| crystal | space group | system | theory | remark | net spin moment [μ_B/atom] | experiment |
|---|---|---|---|---|---|---|
| rhombohedral CrFeCo4Al2 | R-3m | - | AM05 | - | 1.00 | - |
| tetragonal Ti6Fe2Co3Ir | I4mm | (110) plane strained biaxially by -3% | DFT (PBEsol) | - | 0.17 | - |
| Fe7Pt3PdNi3 | P4mm | - | r2SCAN meta-GGA | - | 1.80 | - |
| tetragonal Ba2CuSi2O7 | P-421m | under 4 GPa | DFT (PBEsol) | - | 0.08 | - |
| monoclinic NaSr2Fe2N3 | C2/c | uniaxial [100] strain of -3% | HSE06 hybrid DFT | - | 0.00 | - |
| Mn2Pd4SiGe | Amm2 | spins alternating (110) planes | MS-B86bl | - | 0.00 | - |
| CsCo2Se2 | I4/mmm | - | DFT-LDA | - | 0.28 | - |
| double perovskite barium manganese tungstate | - | - | HSE06 hybrid DFT | not the ground state | 0.50 | - |
| trigonal SrMnWO6 | P312 | - | LAK | - | 0.33 | - |
| monoclinic Fe3Ni7 | C2/m | - | DFT (PBEsol) | - | 1.25 | Fe0.3Ni0.7 (alloy, Fm-3m): saturation moment per atom = 1.26 μB (magnetisation) |
| tetragonal SmOF (samarium oxyfluoride) | P4/nmm | - | PBEsol+SOC | - | 1.65 | - |
| tetragonal FePt3Cd2 | P4/mmm | - | HSE12s | - | 0.72 | - |